Computed values

We ran DFT (PBEsol) on PtPu in Cmcm and found that its magnetic moment per atom is 2.69 Bohr magnetons per atom. When it is measured, the saturation moment per atom is 0.11 μB (magnetisation). We ran DFT (LDA) on the (010) surface of Ni2GaP in P21/c (8.4 Å film) (remark: doubtful: it includes the strain energy of another functional's geometry) and found that its surface energy σ is 1.71 J/m2.